formula  symmetry  system  expt.  theory  formation energy [eV/atom]
Ni6Mo2Li  Immm, orthorhombic  -  -  r²SCAN  0.03
BaPdAl  P4/nmm  -  -  r²SCAN  -0.62
MoTaTiB6  R3m, rhombohedral  -  -  r²SCAN  -0.72
ZrTiCo2  Fm-3m  -  -  r²SCAN  -0.32
SnMgCl6  P312, trigonal  -  -  r2SCAN+rVV10  -1.61
TiAu2PdO6  C2/m, monoclinic  -  -  rev-vdW-DF2  -1.02
Al6UTh  Fm-3m, cubic  -  -  PBE  -0.21
Ag2SbTeO7  Imma, orthorhombic  -  -  r²SCAN  -0.87
rhombohedral perovskite potassium niobium oxide  -  -  KNbO3 (orthorhombic perovskite, Amm2): formation enthalpy = -1336 kJ/mol (powder, 298 K, oxide melt solution calorimetry with thermochemical cycle)  r²SCAN  -2.78
Rh2YLa2  R-3, rhombohedral  -  -  r2SCAN+rVV10  -0.69
aluminium oxyfluoride (AlOF)  Pmmn, orthorhombic  -  -  r2SCAN+D4  -3.52
ZnCuKS2  I-4m2, tetragonal  -  -  r²SCAN  -0.91
ZrYSi2  Pmn21, orthorhombic  -  -  r²SCAN  -0.90
SnNa2S2  Pnma, orthorhombic  -  -  r2SCAN+rVV10  -1.00
Nb3BrCl6  I4/mmm  -  -  r2SCAN+rVV10  -1.49
YAgSe2  Pnma  -  -  r2SCAN+rVV10  -1.42
Ca5Pt2Sn  I4/mcm  -  -  r²SCAN  -0.87
Sn3Zn4PbO12  R3, rhombohedral  -  -  r2SCAN+rVV10  -1.68
half-Heusler IrHfSb  -  -  -  r2SCAN+D4  -1.04
HfBaN2  P4/nmm, tetragonal  -  -  r2SCAN+rVV10  -1.64
SrLa3Ga5Si  Amm2  -  -  r²SCAN  -0.74
SnMo5  Cmcm, orthorhombic  nonmagnetic calculation  -  r²SCAN  0.07
InLuBaO4  Pnma, orthorhombic  -  -  r²SCAN  -2.87
strontium chromate (SrCrO4)  P21/c, monoclinic  -  formation enthalpy = -1435 kJ/mol (monoclinic)  r2SCAN+rVV10  -2.59